First-principles data

With MACE-MPA-0 (machine-learned potential), we obtain for mercury telluride [P6$_3$/mmc] a volume of 29.8 Å³/atom. When HgTe (F-43m) is measured, the volume is 33.50 Å³/atom (diffraction).
Calculations on In$_2$AuCu$_2$ [P3m1] with DFT (PBEsol) yield a volume of 17.4 Å³/atom.
Calculations on HZO [P-4m2] (9 GPa) with DFT (PBEsol) yield a volume of 10.5 Å³/atom.
With revTPSS, we obtain for hcp tantalum [P6$_3$/mmc] a volume of 18.2 Å³/atom. In the lab, Ta (P-421m) shows a volume of 18.44 Å³/atom (295 K, diffraction).
Calculations on NbTa$_6$C$_7$ [R-3m] (12 GPa) with r2SCAN meta-GGA yield a volume of 10.8 Å³/atom.
With r2SCAN meta-GGA, we obtain for fcc copper a volume of 11.6 Å³/atom. Experiment gives it a volume of 11.50 Å³/atom (diffraction).
Calculations on Ag$_8$LuKSb$_4$ [C2/m] (6 GPa) with PET-OMAD-S (machine-learned potential) yield a volume of 19.7 Å³/atom.
Calculations on NiLiP$_2$O$_7$ [C2] ((100) biaxial strain, ε = -1.6%) with SevenNet-0 (machine-learned potential) yield a volume of 10.8 Å³/atom.